* Pb3CdSe2Te2 (R-3m): DFT (r2SCAN) volume 30.2 Å³ per atom
* Ti2BiSb3 (Fmm2), (001) in-plane biaxial strain of -0.5%: vdW-DF volume 24.3 Å³ per atom
* HfZrO4 (Cmmm): DFT (PBEsol) volume 12.5 Å³ per atom
* PbHg3SSe3 (P3m1): PET-MAD-S 1.6+D3(BJ) (machine-learned potential) volume 30.5 Å³ per atom
* NaCl-type SnS, at 1.5 GPa: revTPSS volume 23.7 Å³ per atom [experimental value: SnS (Fm-3m) at ambient pressure: volume 24.39 Å³/atom (diffraction)]
* GeSe2 (I-42d), at 8 GPa: PBEsol+D3(BJ)-ATM volume 20.8 Å³ per atom
* Ga6AlAsSb6 (R3m), (0001) in-plane biaxial strain of -1%: PET-OMAD-S (machine-learned potential) volume 27.4 Å³ per atom
* CO2 (P42/mnm): DFT-LDA volume 12.0 Å³ per atom [experimental value: CO2 (Pa-3): volume 14.82 Å³/atom (150 K, diffraction)]
* LaAu5 (P6/mmm): DFT-LDA volume 19.9 Å³ per atom
* LiClF6 (R-3): hybrid DFT (HSE06) volume 14.5 Å³ per atom
* Ba6ZnAu (I4/mmm): PET-MAD-S 1.6 (machine-learned potential) volume 46.8 Å³ per atom
* In2GaYN4 (Amm2): r²SCAN-L volume 15.3 Å³ per atom
* Ga6NP4As (P3m1): DFT (PBEsol) volume 19.0 Å³ per atom
* MgTi4Co5 (P4/mmm): DFT (r2SCAN) (remark: doubtful) volume 13.5 Å³ per atom
* Al2Co (I41/amd): SG4 volume 13.6 Å³ per atom
* InSnO3 (P-31m), (0001) in-plane biaxial strain of -2.4%: PET-OMat-S (machine-learned potential) volume 17.4 Å³ per atom